First-principles data

rVV10 gives TiPBr [P3m1] a calculated lowest direct bandgap of 1.266 eV.

PBE+D3(BJ) predicts that a free-standing 2D crystal of ordered Cd0.5Zn0.5Cl2 [C2/m, #12] (2 monolayers) has a calculated lowest direct bandgap of 3.903 eV.

GLLB-SC predicts that SSe2Y2(11-20) [P-6m2, #187] (film thickness 4.4 Å) has a calculated lowest direct bandgap of 3.062 eV.

r2SCAN meta-GGA predicts that Li2O3Si(110) [Cmc21, #36] (film thickness 4.6 Å) has a calculated lowest direct bandgap of 4.882 eV.

DFT (PBE) predicts that AlGaInN3 [P3m1, #156] has a calculated lowest direct bandgap of 0.702 eV.

PBE+D3 gives ordered Sn0.5Ge0.5O2 [I41md, #109] a calculated lowest direct bandgap of 0.556 eV.

PBE+D3(BJ) gives CCaFKO3(11-20) [P-6m2, #187] (film thickness 5.1 Å) a calculated lowest direct bandgap of 4.414 eV.

HSE06@PBE predicts that a free-standing 2D crystal of FH3O [Pnma, #62] (1L) has a calculated lowest direct bandgap of 9.200 eV.

HSE06@PBE gives ordered In0.5Al0.5Sb(11-20) [P3m1, #156] (film thickness 8.9 Å) a calculated lowest direct bandgap of 1.870 eV.

revPBE gives Cs2O [R-3m, #166] a calculated lowest direct bandgap of 1.151 eV. In experiments on it, the smallest direct gap is 2.2 eV (powder, 4.2 K, optical absorption).

r2SCAN meta-GGA gives BrCd2ClH2O2(11-20) [P3m1, #156] (film thickness 9.2 Å) a calculated lowest direct bandgap of 3.282 eV.

DFT-LDA gives ordered AlP0.8As0.2 [R3m, #160] a calculated lowest direct bandgap of 2.156 eV.

HSE06@PBE predicts that a free-standing 2D crystal of MoSTe [P-3m1, #164] (4 monolayers) has a calculated lowest direct bandgap of 1.853 eV.

DFT (PBEsol) predicts that CuLuS2 [P3m1, #156] has a calculated lowest direct bandgap of 1.817 eV.

DFT (PBE) gives Cd3SSeTe(010) [Imm2, #44] (film thickness 8.8 Å) a calculated lowest direct bandgap of 1.165 eV.

RPBE gives NbO8Sc2Ta(001) [Immm, #71] (film thickness 6.8 Å) a calculated lowest direct bandgap of 3.366 eV.